DFT results

We ran PBEsol on Br1 S4 Sb2 Sc1 (space group C2/m) and found that its cell volume per atom is 23.0 Å³ per atom.

When rutile VO2 (space group P42/mnm) is calculated with PBEsol, the cell volume per atom is 9.6 Å³ per atom. Experiment gives it a volume of 9.77 Å³/atom (diffraction).

When Ge1 Pt1 Se1 (space group Pca2_1) is calculated with PBEsol, the cell volume per atom is 18.2 Å³ per atom. Measurements on it find a volume of 18.24 Å³/atom (diffraction).

When SrZn3Ag2 (space group P6/mmm) is calculated with AM05, the cell volume per atom is 19.1 Å³ per atom.

When Pb1 Si7 (space group R3) is calculated with PBEsol, the cell volume per atom is 19.7 Å³ per atom.

We ran LDA on Ga2 Na2 Se1 Te3 (space group C2) and found that its cell volume per atom is 29.8 Å³ per atom.

When Pb3Zn2SeTe4 (space group R3m) is calculated with PBEsol, the cell volume per atom is 27.8 Å³ per atom.

When Ac3LuO6 (space group Cm) is calculated with PBEsol, the cell volume per atom is 16.8 Å³ per atom.

When Ga6 S1 Se5 (space group P3m1) (at 1.5 GPa) is calculated with r²SCAN+D3(BJ)-ATM, the cell volume per atom is 23.1 Å³ per atom.

We ran PBEsol on Gd3 S1 Sc1 (space group Pm-3m) and found that its cell volume per atom is 28.7 Å³ per atom.

We ran optPBE-vdW on Cd1 Mg1 S1 Te1 (space group P3m1) (-0.5% uniaxial strain along [0001]) and found that its cell volume per atom is 30.0 Å³ per atom.

When Cd3 Se1 Te3 Zn1 (space group R3m) is calculated with Stillinger-Weber (force field), the cell volume per atom is 30.9 Å³ per atom.

When Al6 Hf1 Os3 Ti2 (space group Imm2) is calculated with HISS, the cell volume per atom is 14.6 Å³ per atom.

When Ba2 S3 Y1 (space group P-3m1) is calculated with r2SCAN, the cell volume per atom is 28.1 Å³ per atom.

We ran vdW-DF-C09 on Pd6GeSi2 (space group P-6) and found that its cell volume per atom is 14.3 Å³ per atom.

When Cs2 Ge1 Hg1 S4 (space group C2) is calculated with PBEsol, the cell volume per atom is 29.9 Å³ per atom.

We ran PET-OMAD-S (machine-learned potential) on Al1 Ge1 Ni1 (space group F-43m) (at 16 GPa) and found that its cell volume per atom is 13.1 Å³ per atom.

We ran PBEsol on TaNi5Al4 (space group P4/mmm) and found that its cell volume per atom is 12.1 Å³ per atom.

We ran SG4 on Cd1 Cu2 Pb1 S2 Se2 (space group C2) and found that its cell volume per atom is 23.1 Å³ per atom.

When Ag1 Cu1 In4 (space group P4/mmm) is calculated with PBEsol, the cell volume per atom is 21.9 Å³ per atom.

When zinc-blende CdSe (space group F-43m) (+3% uniaxial strain along [110]) is calculated with LDA, the cell volume per atom is 27.7 Å³ per atom. Experimentally, unstrained CdSe (P63mc) has a volume of 28.05 Å³/atom (diffraction).

When Ba1 Mg2 S2 Se1 (space group Immm) is calculated with optB88-vdW, the cell volume per atom is 24.9 Å³ per atom.

We ran PBEsol on Si4 Ti3 V1 (space group Pmmm) and found that its cell volume per atom is 13.8 Å³ per atom.

We ran AM05 on Hf3 O8 Ti1 (space group C2/m) and found that its cell volume per atom is 11.9 Å³ per atom.

When Hg1 Na2 S2 Se2 Si1 (space group Fmm2) is calculated with HISS+SOC, the cell volume per atom is 25.9 Å³ per atom.

We ran HSE06 on Ag4Al (space group Immm) (at 10 GPa) and found that its cell volume per atom is 15.8 Å³ per atom.

We ran HSE06+D3(BJ) on S1 Sb3 Sc1 Se4 Te1 (space group Pm) and found that its cell volume per atom is 25.3 Å³ per atom.

When PdGe (space group P213) (at 15 GPa) is calculated with HSE06, the cell volume per atom is 14.3 Å³ per atom. In the lab, PdGe (Pnma) at ambient pressure shows a volume of 15.75 Å³/atom (diffraction).

We ran r2SCAN on Cu1 Ru2 (space group P6_3/mmc) and found that its cell volume per atom is 13.2 Å³ per atom.

When Li3PS4 (space group P-43m) is calculated with PET-OMAD-S (machine-learned potential), the cell volume per atom is 26.2 Å³ per atom.

When MoAlGe (space group P3212) is calculated with PBEsol, the cell volume per atom is 14.8 Å³ per atom.

When In1 Sb1 V6 (space group Pm-3) is calculated with PET-OMat-S (machine-learned potential), the cell volume per atom is 15.2 Å³ per atom.